A (110) thin film of GaBi (~9 Å thick, outermost Bi replaced by Sb) was studied in PBEsol, where its theoretical E_g^dir equals 0.294 eV.
Experimentally, bulk Sb2Se3 (orthorhombic, Pnma) has a smallest direct gap of 1.17 eV (298 K). Within LDA, a nanosheet of orthorhombic Sb2Se3 (Pnma) (2L) is found to have a theoretical E_g^dir of 0.849 eV.
monoclinic Ge4S3Se5 (C2) was studied in GLLB-SC, where its theoretical E_g^dir equals 3.188 eV.
Experiment gives bulk Li2ZrO3 (C2/c) a smallest direct gap of 5.5 eV (powder, UV-vis diffuse reflectance). Within HSE06@PBE, the m-Li2ZrO3 (010) surface (film 4.5 angstroms in thickness) is found to have a theoretical E_g^dir of 3.636 eV.
Within HSE06, the trigonal AgCuCl2 (11-20) surface (P3m1) (film 5.9 angstroms in thickness) is found to have a theoretical E_g^dir of 3.148 eV.
A nanosheet of monoclinic Pt3SSe5 (Cm) (1 monolayer) was studied in PBE+D3(BJ), where its theoretical E_g^dir equals 1.393 eV.
Within HSE06@PBE, a nanosheet of monoclinic W2MoS6 (Cm) (2L) is found to have a theoretical E_g^dir of 2.294 eV.
Within r2SCAN, GaVC2 (P63mc) is found to have a theoretical E_g^dir of 1.156 eV.
Within HSE06@PBE, a (11-20) thin film of YAlO3 (approximately 8 Å thick, indexed in the ordered unit cell, with S on the outermost O sites) is found to have a theoretical E_g^dir of 4.529 eV.
As measured, SiO2 (P42/mnm) has an optical gap of 8.75 eV (single crystal, 290 K, optical absorption threshold). orthorhombic SiO2 (C222_1) was studied in r2SCAN, where its theoretical E_g^dir equals 6.337 eV.
Within HSE06, the (110) surface of Ba2S3 (I41md) (6.5 Å film) is found to have a theoretical E_g^dir of 2.707 eV.
Measurements on BN (hexagonal (layered), P63/mmc) find a smallest direct gap of 6.42 eV (film, 300 K, photocurrent excitation spectroscopy). Within HSE06@PBE, the (11-20) surface of w-BN (P63mc) (7.7 Å film) is found to have a theoretical E_g^dir of 5.727 eV.
Within PBE, AlGaMgO4 (R3m) is found to have a theoretical E_g^dir of 2.773 eV.
Within HSE06, the (110) surface of SnGeO4 (I41md) (4.7 Å film) is found to have a theoretical E_g^dir of 3.566 eV.
A sheet of InGaSe2 (P3m1) (1 layer) was studied in HSE06@PBE, where its theoretical E_g^dir equals 2.425 eV.
Experimentally, CdS (P63mc) has a band gap of 2.5 eV. greenockite (CdS) was studied in HSE06@PBE, where its theoretical E_g^dir equals 1.982 eV.
Within HSE06, the orthorhombic RuSeTe (100) surface (Pmn2_1) (film 7.9 angstroms in thickness) (remark: doubtful: the step to a band edge, which was taken from another method's bands, may not hold here) is found to have a theoretical E_g^dir of 0.670 eV.
monoclinic WMoS2Te2 (Cm) was studied in r2SCAN+D3(BJ), where its theoretical E_g^dir equals 1.425 eV.
Measurements on GaTe0.5Se0.5 (alloy, monoclinic, C2/m) find a band gap of 1.8 eV (nanostructure, photoluminescence). Within r2SCAN+D3(BJ), a nanosheet of trigonal Ga2TeSe (P3m1) (1 monolayer) is found to have a theoretical E_g^dir of 1.698 eV.
Experimentally, ZnO (P63mc) has a band gap of 3.2 eV (wurtzite). ZnO was studied in HSEsol, where its theoretical E_g^dir equals 2.407 eV.
monoclinic ZrSnSSe3 (Cm) was studied in HSE06@PBE, where its theoretical E_g^dir equals 1.476 eV.
Within HSE03, the rhombohedral PbSnSSe (11-20) surface (R3m) (film 6.4 angstroms in thickness) is found to have a theoretical E_g^dir of 1.107 eV.
monoclinic Cd4S3Se (Cm) was studied in PBE0@PBE, where its theoretical E_g^dir equals 2.488 eV.
Within HSEsol, a nanosheet of rhombohedral PtSnMoSe6 (R3) (1 monolayer) is found to have a theoretical E_g^dir of 0.821 eV.
MoSeTe (P63mc) was studied in LDA, where its theoretical E_g^dir equals 1.237 eV.
In experiments on AlN (F-43m), the smallest direct gap is 5.93 eV (film, spectroscopic ellipsometry). Within PBE0@PBE, B1 AlN is found to have a theoretical E_g^dir of 7.771 eV.
When bulk BAs (zinc blende, F-43m) is measured, the smallest direct gap is 4.12 eV (300 K, spectroscopic ellipsometry). Within PBE, the (110) surface of cubic BAs (F-43m) (10.1 Å film) is found to have a theoretical E_g^dir of 1.569 eV.
the cubic PtSnS (001) surface (P2_13) (film 6.1 angstroms in thickness) was studied in HSE06, where its theoretical E_g^dir equals 1.481 eV.
Within HSE03, cubic Na2S is found to have a theoretical E_g^dir of 3.305 eV.
Within r2SCAN, the rhombohedral In5NAs4 (11-20) surface (R3m) (film 6.3 angstroms in thickness) is found to have a theoretical E_g^dir of 0.842 eV.
the orthorhombic ZnCl2 (100) surface (Pna2_1) (film 12.8 angstroms in thickness) was studied in HSE06@PBE, where its theoretical E_g^dir equals 4.729 eV.
Measurements on bulk ZrTiO4 (alloy, Pbcn) find a band gap of 3.65 eV (diffuse reflectance at room temperature). Within PBE, the monoclinic ZrTiO4 (001) surface (P2/c) (film 7.6 angstroms in thickness) is found to have a theoretical E_g^dir of 2.462 eV.